According to GGA-PBEsol, TaNb3Se8 (space group Cmmm) has a calculated density of 6.656 g/cm3, an average nearest-neighbor distance of 2.527 Å, a lattice parameter a of 8.928 Å, a b lattice parameter of 8.939 Å, a unit-cell parameter c of 6.824 Å and an average distance from the Se site to its 3 nearest neighbors of 2.553 Å.
According to GGA-PBE, TaMo (space group Cmmm) has a polycrystalline transverse sound velocity of 2.394 km s⁻¹ and a θ_D from elastic constants of 312.1 K.
At the GGA-PBE level, FeNiSi2O6 (space group R-3) (-1% biaxial strain in the (0001) plane) shows a calculated VBM–CBM gap of 0.0 eV.
According to r²SCAN, Nb7TaN8 (space group No. 25) (+3% uniaxial strain along [010]) has a cell volume per atom of 11 A^3/atom.
According to GGA-PBE, rocksalt TiN (space group No. 225) (+2% biaxial strain in the (001) plane) has a cell volume per atom of 10 A^3/atom. In experiments on unstrained TiN (Fm-3m), the volume is 9.49 Å³/atom (diffraction).
According to GFN1-xTB (tight binding), InB5N3As3 (space group Cm) has a lowest zone-center optical phonon frequency (negative if imaginary) of 87.01 cm⁻¹.
At the rev-vdW-DF2 level, beta-SnS (space group Cmcm) (+1.6% uniaxial strain along [001], other dimensions held) shows an average nearest-neighbor distance of 2.599 Å, a d_min(S–first shell) of 2.599 Å and a maximum first-shell bond length around sulfur of 2.929 Å.
At the r2SCAN0 level, CuBr (space group P63mc) (on the lattice of CuCl) shows a calculated E_g (direct) of 3.369 eV. When unstrained CuBr (cubic, F-43m) is measured, the band gap is 2.94 eV (300 K, direct).